ordered Ga$_{0.75}$Al$_{0.25}$P (P3m1) was studied in DFT (LDA), where its reciprocal of the direction-averaged inverse hole effective mass equals 0.289 m_e.

Within SevenNet-l3i5 (machine-learned potential), ordered Sn$_{0.5}$Si$_{0.5}$C (P3m1) (ordering with P3m1 symmetry, 38% of pairs unlike) is found to have a formation energy of 0.40 eV/atom.

Within PET-OMat-S (machine-learned potential), ordered W$_{0.5}$Mo$_{0.5}$Al$_{5}$ (P312) is found to have an incompressibility of 143 GPa.

RuIr$_{2}$Si$_{6}$ (P$\bar{3}$m1) was studied in MACE-MPA-0 (machine-learned potential) (remark: without LO-TO splitting), where its highest Γ-point phonon frequency equals 326 1/cm.

Tm$_{12}$Fe$_{3}$In$_{2}$ (I4/mmm) was studied in DFT-PBE, where its formation energy equals -0.19 eV/atom.

When KAgO (I-4m2) is measured, the volume is 22.20 Å³/atom (diffraction). Within MACE-MPA-0 (machine-learned potential), KAgO (F-43m) is found to have a volume per atom of 19.4 A^3/atom.

Within r²SCAN+rVV10, sulvanite-type copper tantalum sulfide is found to have an arithmetic mean of the Voigt and Reuss shear moduli of 28.16 GPa, a VRH-averaged elastic modulus E of 70.10 GPa, a second-order elastic constant C$_{11}$ of 104.0 GPa, a second-order elastic constant C$_{12}$ of 16.59 GPa and a second-order elastic constant C$_{44}$ of 20.83 GPa.

When GaAl2N3 (alloy, P63mc) is measured, the band gap is 4.87 eV (film, optical transmittance and reflectance). Within PBEsol0, GaAl2N3 (P3m1) is found to have a calculated E$_{g}$^dir of 5.008 eV.